Simulation summary

formula & symmetry & theory & result & lab value \\
\hline
Y₃GaS₆ & Cmc2₁ & DFT-r2SCAN & refractive index for light polarized along the a axis 2.437; nb 2.404; n (E ∥ c) 2.465 & - \\
CdZnS2 & Cm & DFT-r2SCAN & nb 2.337; refractive index for light polarized at θ = 86° from z and φ = 0° from x 2.342; refractive index for light polarized at θ = 4° from z and φ = 180° from x 2.358 & - \\
NbP₂S₈ & P4̄n2 & DFT-r2SCAN & ordinary index of refraction no (E ⊥ c) 2.323; n (E ∥ c) 1.954 & - \\
YAlSe₃ & Pm & DFT-r2SCAN & refractive index for light polarized at θ = 83° from z and φ = 180° from x 2.207; refractive index for light polarized at θ = 7° from z and φ = 0° from x 2.358; nb 2.468 & - \\
CaLaGa₃O₇ & Cmm2 & DFT-r2SCAN & refractive index for light polarized along the a axis 1.829; nb 1.877; n (E ∥ c) 1.869 & - \\
AgAlTeSe & I2₁2₁2₁ & r²SCAN and r²SCAN+rVV10 & refractive index for light polarized along the a axis 2.628; nb 2.652; n (E ∥ c) 2.593 & - \\
SrNbO₂N & Ima2 & DFT-r2SCAN & refractive index for light polarized along the a axis 2.333; nb 2.460; n (E ∥ c) 2.496 & - \\
BiInS₃ & Ama2 & DFT-r2SCAN & refractive index for light polarized along the a axis 3.047; nb 2.518; n (E ∥ c) 2.906 & - \\
ordered Cd₀.₅Zn₀.₅Se₀.₅S₀.₅ & P3m1 & DFT-r2SCAN & ordinary index of refraction no (E ⊥ c) 2.438; n (E ∥ c) 2.484 & - \\
ordered Al₂CSe₀.₅S₀.₅ & I4̄ & DFT-r2SCAN & ordinary index of refraction no (E ⊥ c) 2.538; n (E ∥ c) 2.466 & - \\
SiSeS & Ima2 & r²SCAN and r²SCAN+rVV10 & refractive index for light polarized along the a axis 2.301; nb 1.972; n (E ∥ c) 1.912 & - \\
BaZnGeSe4 & Ama2 & DFT-r2SCAN & refractive index for light polarized along the a axis 2.289; nb 2.291; n (E ∥ c) 2.545 & - \\
stibiocolumbite (NbSbO₄) & - & DFT-r2SCAN & refractive index for light polarized along the a axis 2.380; nb 2.350; n (E ∥ c) 2.387 & refractive index = 2.419 (stibiocolumbite, at 589 nm, middle principal value, natural mineral, may contain Ta), refractive index = 2.4588 (stibiocolumbite, at 589 nm, greatest principal value, natural mineral, may contain Ta) \\
ordered PbZr₀.₆Ti₀.₄O₃ & Cmm2 & DFT-r2SCAN & refractive index for light polarized along the a axis 2.421; nb 2.420; n (E ∥ c) 2.355 & PbZr0.6Ti0.4O3 (alloy, R3m): refractive index = 2.45 (film, at 800 nm, ellipsometry) \\
BiGaO₂S & P4mm & DFT-r2SCAN & ordinary index of refraction no (E ⊥ c) 2.618; n (E ∥ c) 2.362 & - \\
K3WO(SH)S3 & Pmn21 & DFT-r2SCAN & refractive index for light polarized along the a axis 1.872; nb 1.868; n (E ∥ c) 1.764 & - \\
MoTeS & R3m & r²SCAN and r²SCAN+rVV10 & ordinary index of refraction no (E ⊥ c) 4.270; n (E ∥ c) 2.777 & - \\
GaAl2P3 & Cc & DFT-r2SCAN & nb 2.821; refractive index for light polarized at θ = 78° from z and φ = 0° from x 2.823; refractive index for light polarized at θ = 12° from z and φ = 180° from x 2.824 & - \\
CsSmSiS4 & P212121 & r²SCAN and r²SCAN+rVV10 & refractive index for light polarized along the a axis 2.165; nb 2.123; n (E ∥ c) 1.954 & - \\
wurtzite BeS & - & DFT-r2SCAN & ordinary index of refraction no (E ⊥ c) 2.216; n (E ∥ c) 2.239 & - \\
Ag3PSe4 & Pmn21 & DFT-r2SCAN & refractive index for light polarized along the a axis 2.886; nb 2.834; n (E ∥ c) 2.874 & - \\
Zn₃In₂Te₆ & R3 & DFT-r2SCAN & ordinary index of refraction no (E ⊥ c) 2.903; n (E ∥ c) 2.884 & - \\
Al₂GeTe & I4̄2d & DFT-r2SCAN & ordinary index of refraction no (E ⊥ c) 3.174; n (E ∥ c) 3.151 & - \\
InPSeS₃ & P1 & r²SCAN and r²SCAN+rVV10 & refractive index for light polarized at θ = 64° from z and φ = −130° from x 2.330; refractive index for light polarized at θ = 79° from z and φ = 135° from x 2.353; refractive index for light polarized at θ = 29° from z and φ = 23° from x 2.435 & - \\